Simulation summary

1. GaMo (space group No. 141): r²SCAN lattice constant a 3.568 Å, lattice constant c 19.21 Å, density 8.995 g/cm³, mean distance to the nearest neighbour 2.515 Å, shortest distance from Mo to another atom 2.581 Å
2. B-type O3Y2, under biaxial strain of +4.5% in the (010) plane: r²SCAN lattice constant a 14.58 Å, lattice constant b 3.387 Å, lattice constant c 9.002 Å, density 5.142 g/cm³, mean distance to the nearest neighbour 2.266 Å, shortest distance from Y to its first shell of neighbours 2.229 Å; vs experiment: O3Y2 (C2/m): a = 13.892, b = 3.494, c = 8.614 Å (synchrotron powder XRD, on the paper's own axes); unstrained O3Y2 (monoclinic, C2/m): density = 5.43 g/cm³
3. SeTe2 (space group No. 160), under biaxial strain of +2.4% in the (0001) plane: HSE06+D3 lattice constant a 4.133 Å, lattice constant c 19.20 Å, density 5.863 g/cm³, mean distance to the nearest neighbour 2.886 Å, shortest distance from Te to its first shell of neighbours 2.833 Å, longest distance from Te to its first shell of neighbours 2.994 Å
4. MoRh (space group No. 123), under biaxial strain of -1.6% in the (001) plane: r²SCAN lattice constant a 2.684 Å, lattice constant c 3.948 Å, density 11.61 g/cm³, mean distance to the nearest neighbour 2.684 Å, shortest distance from Rh to its first shell of neighbours 2.684 Å, longest distance from Rh to its first shell of neighbours 2.738 Å